Simulation summary

ordered Ga0.5Al0.5N(11-20) (P3m1, #156), film 6.3 angstroms in thickness by PBE+D4 -> VBM depth below vacuum 5.85 eV
wurtzite cuprous chloride(10-10) (P63mc, #186), film 9.9 angstroms in thickness by GGA-PBE -> VBM depth below vacuum 5.44 eV
magnesium zinc chloride (Mg2ZnCl6), selenium substitutional on chlorine (Se_Cl) (next to 1 Mg and 2 Zn) in a sheet, 1/18 substitution by GGA-PBE -> length of lattice vector a 3.651 Å, unit cell dimension b 19.27 Å, thickness excluding van der Waals radii 2.862 Å, mean dopant-site bond length (CN = 3) 2.540 Å, relative change in area per atom 2.302 %
Si2GeC (P-4m2, #115) by PW91+SOC -> electronic DOS in a window of about ±0.4 eV centered on the Fermi energy 0.185 states/eV per atom
2H-gallium(III) antimonide(11-20), film 6.4 angstroms in thickness by DFT-LDA -> average nearest-neighbor distance 2.606 Å, separation of the film's two opposite outermost atomic planes 4.732 Å, minimum interatomic distance 2.590 Å
CuPt-ordered InGaSb2 (R3m), (11-20) surface, 9.1 Å film by GGA-PBEsol -> electron affinity (EA) 4.03 eV
BiSb5Se9, two-dimensional (2D) nanosheet by HSE06+D3(BJ) (remark: doubtful: it includes the strain energy of another functional's geometry) -> mixing energy relative to isostructural Bi2Se3 and Sb2Se3 sheets -0.914 meV per atom
Mg2ZnO3 (C2/c) by GGA-PBE -> length of lattice vector a 5.245 Å, unit cell dimension b 9.064 Å, unit-cell parameter c 5.249 Å
Al3PAs2(100) (I-4m2, #119), film 7.9 angstroms in thickness by GGA-PBEsol -> VBM depth below vacuum 5.55 eV
cubic zinc telluride(110), film 6.4 angstroms in thickness by GGA-PBEsol -> VBM depth below vacuum 5.21 eV; vs lab value: ionisation energy = 5.75 eV ((110) face)
tantalum(IV) sulfide (TaS2), neutral missing sulfur atom (V_S) in a sheet, with +4% equibiaxial in-plane strain applied to a 36-atom cell by WC (remark: doubtful) -> WF 5.92 eV
hexagonal diamond elemental tin(0001), film thickness: 11.3 Å, termination: H by PBE+D3(BJ) (remark: doubtful) -> electronic DOS in a window of about ±0.2 eV centered on the Fermi energy 0.021 states/eV per atom
zircon lutetium vanadate(110), film 7.5 angstroms in thickness by r2SCAN meta-GGA -> VBM depth below vacuum 7.87 eV
LaNiBN(001) (P4/nmm, #129), film 22.4 angstroms in thickness by GGA-PBE -> electronic DOS in a window of about ±0.2 eV centered on the Fermi energy 0.517 states/eV per atom
iron diantimonide (FeSb2) (Pnnm, #58) by PET-OMat-S (machine-learned potential) -> volume per atom 20.4 Å³ per atom; vs lab value: volume = 20.32 Å³/atom (diffraction)
fcc iridium(110), film 5.5 angstroms in thickness by revPBE (remark: doubtful: it includes the strain energy of another functional's geometry) -> surface energy σ 2.74 J/m2